First-principles data

| compound | space group | experiment | method | result |
|---|---|---|---|---|
| CsSnBSe3 | Cc | - | r2SCAN+rVV10 | density 4.68 g/cm³; cohesive energy 3.66 eV/atom |
| CsRb2F6 | P-3m1 | - | PBE0 | volume 26 Å³/atom |
| CrCsTe2 | P63/mmc | - | r²SCAN | formation energy -0.8 eV/atom |
| CuKS3Zr | Cmcm | - | r²SCAN | density 3.71 g/cm³; cohesive energy 4.71 eV/atom |
| Ba2Fe2OSe2F2 | I4/mmm | volume 19.08 Å³/atom (293 K, diffraction) | r²SCAN | volume 19 Å³/atom |
| Ba2CsI5 | P21/c | density 4.8 g/cm³ | r2SCAN+rVV10 | density 4.80 g/cm³; energy above competing phases -18 meV/atom; cohesive energy 3.58 eV/atom |
| TaCo2Be | Fm-3m | - | GGA-PBE | volume 12 Å³/atom |
| NaO2Y | I41/amd | - | r²SCAN | density 4.42 g/cm³; energy above competing phases -122 meV/atom; cohesive energy 5.77 eV/atom |
| BrClCs6Te2 | P-3m1 | - | r2SCAN+rVV10 | formation energy -1.6 eV/atom |
| CrN | P-6m2 | CrN (NaCl type, Fm-3m): density 6.1 g/cm³ (X-ray density, X-ray powder diffraction), cohesive energy 5.14 eV per atom | GGA-PBE | density 6.81 g/cm³; energy above competing phases 8 meV/atom; cohesive energy 5.21 eV/atom; states at Fermi level 0.74 per eV per atom |
| B2BaO6Si | P21 | - | r²SCAN | density 4.52 g/cm³; cohesive energy 6.49 eV/atom |
| CrVO4-type O4PTl | - | - | r²SCAN | formation energy -1.8 eV/atom |
| CoO14U6 | R3 | - | r2SCAN+U | density 10.46 g/cm³; states at Fermi level 0.22 per eV per atom |
| Br2IInSn | Cm | - | r²SCAN | net magnetic moment 0.0 μB/atom |
| Cs2WZn2As4 | P42/mcm | - | r2SCAN+rVV10 | net magnetic moment 0.0 μB/atom |
| La2Co3O9 | P-3m1 | - | r²SCAN | shear modulus 71 GPa; Young's modulus 187 GPa |